Cu₂Sb₂Sr in P4/nmm, point defect V_Sb[0] (4-fold site), 30-atom supercell, elemental reference states by DFT-PBEsol -> defect formation energy 0.83 eV
ordered Ta₀.₅Nb₀.₅STe in P6̄m2, point defect V_Nb[0], 24-atom supercell, elemental reference states by r2SCAN+D3(BJ)-ATM -> defect formation energy 2.00 eV
GaP, (110) surface, 9.6-Å-thick slab by SCAN -> valence band maximum below the vacuum level 5.60 eV; vs measured: ionisation energy = 5.95 eV ((110) face)
NiSi in Pmmn, (001) surface, 9.4-Å-thick slab by DFT-PBE -> electronic density of states near the Fermi level (within about 0.2 eV) 0.439 states/eV per atom
CdHgS2, (11-20) film, about 8 Å thick, with Te for the outermost S by revPBE -> electron affinity (EA) 3.80 eV
Bi4SeTe5, neutral Te vacancy (site 2 of 3) in a sheet, 20-atom cell, from the pure elements by PET-OMat-S (machine-learned potential) -> defect formation energy 1.38 eV
rock salt CTa, (110) surface, 15.7-Å-thick slab by r2SCAN+rVV10 (remark: doubtful: it includes the strain energy of another functional's geometry) -> surface formation energy 3.70 J m-2; vs measured: CTa (phase not stated): mean surface energy = 1.29 J/m² (1373 K)
rock salt MnO in Fm3̄m, (110) surface, 9.4-Å-thick slab by DFT-PBE (remark: not the ground state) -> net magnetic moment μ 2.38 μB per atom
Cd₃S₄Se₂Zn₃ in P3m1 by DFT-PBEsol -> cell parameter a 4.003 Å, unit cell dimension c 19.89 Å
ordered Ge₀.₂Si₀.₈ in Cm, point defect Al_Si (site 6 of 8), 1/24 substitution by DFT-r2SCAN -> cell parameter a 12.89 Å, lattice constant b 3.883 Å, unit cell dimension c 9.508 Å, average nearest-neighbor distance at the 4-coordinate dopant site 2.437 Å, relative variation of the volume per atom 0.837 %
AlGaN₆Sc₄ in C2/m, (010) surface, 9.2-Å-thick slab by r2SCAN0 -> theoretical bandgap energy 2.94 eV
Cd2SeTe in R3m, As substituting for Se, 1 in 7 by DFT-PBE -> theoretical largest gap near E_F 0.278 eV, theoretical energy separation between the highest filled and lowest empty states 0.000 eV
hcp Pb, (0001) surface, 17.5-Å-thick slab by DFT-PBEsol -> work function Φ 3.86 eV; vs measured: Pb (fcc, Fm-3m): work function = 4.25 eV (photoelectric emission)
rock salt PbTe, (001) surface, 16.4-Å-thick slab by r2SCAN+rVV10 (remark: doubtful: it includes the strain energy of another functional's geometry) -> surface formation energy 0.34 J m-2
Mg2PBr in R3m, (11-20) surface, 16.9 Å film by PBE+D3(BJ) (remark: doubtful: it includes the strain energy of another functional's geometry) -> surface formation energy 0.47 J m-2
HfSeTe in P3m1, point defect V_Se[0], 27 atoms per supercell by r2SCAN+D3(BJ) -> electronic density of states near the Fermi level (within about 0.4 eV) 0.385 states/eV per atom
ordered Ga₀.₅Al₀.₅As₀.₅Sb₀.₅ in R3m, point defect Al_Ga[0], 28 atoms per supercell by DFT-PBEsol -> mean radial shift ⟨Δr⟩ of the defect's first neighbours (negative if inward) -0.004 Å, largest displacement of a host atom 0.013 Å
MgAl in P2/m, (001) surface, 7.6 Å film by DFT-PBEsol -> mean nearest-neighbour distance 2.892 Å, distance between the top and bottom atomic planes of the slab 5.285 Å, min. internuclear distance 2.845 Å
MoSTe in R3m, freestanding sheet, 2-layer by HSEsol -> theoretical bandgap energy 0.41 eV
Cl₆Cs₂Ge in Fm3̄m, (111) surface, 17.7-Å-thick slab by PW91 -> valence band maximum below the vacuum level 6.59 eV
Pb₄Se₅Sn in I4/mmm, (100) surface, 6.4-Å-thick slab by DFT-PBE -> work function Φ 3.91 eV
ordered In₀.₅Ga₀.₅P in P3m1, (112̄0) surface, 4.0-Å-thick slab by PBEsol+D3 (remark: doubtful: it includes the strain energy of another functional's geometry) -> surface formation energy 0.75 J m-2
Fe₃NiPdPt in Amm2, point defect Co_Fe (next to 4 Fe, 2 Ni, 2 Pd and 4 Pt), 1/18 substitution by SevenNet-l3i5 (machine-learned potential) -> substitution energy 0.59 eV
MnP-type PtGe in Pnma by DFT-r2SCAN -> electronic density of states near the Fermi level (within about 0.4 eV) 0.265 states/eV per atom
S₂Se₂SnZr, freestanding sheet by revPBE (remark: doubtful) -> work function Φ 5.74 eV
C₂GaPbY₆ in P4/mmm by PET-OMAD-S (machine-learned potential) -> elastic stiffness coefficient c44 59.73 GPa, ω_max(Γ) of the simulation cell 503.8 cm⁻¹
C₂Nb₆O₃Si in C2 by DFT-r2SCAN -> theoretical bandgap energy 0.00 eV
ordered Sn₀.₅Ge₀.₅Se in P2₁/m, freestanding sheet, thickness 1 layer by HSE06@PBE -> theoretical bandgap energy 1.26 eV
Bi₂CaMg₂ in P3̄m1, (0001) surface, 7.6-Å-thick slab by DFT-PBEsol -> surface formation energy 0.56 J m-2
ScNbSiGe in Pmc21 by DFT-PBE -> electronic density of states near the Fermi level (within about 0.2 eV) 0.256 states/eV per atom
Ag₂Se in Cmcm, (100) surface, 6.8-Å-thick slab by LAK -> valence band maximum below the vacuum level 5.41 eV
GeSSe in P3m1, point defect Ta_Ge, 1/9 substitution by r2SCAN+D3(BJ) -> cell parameter a 3.526 Å, unit cell dimension c 6.054 Å, average nearest-neighbor distance at the 6-coordinate dopant site 2.520 Å, relative variation of the volume per atom 2.635 %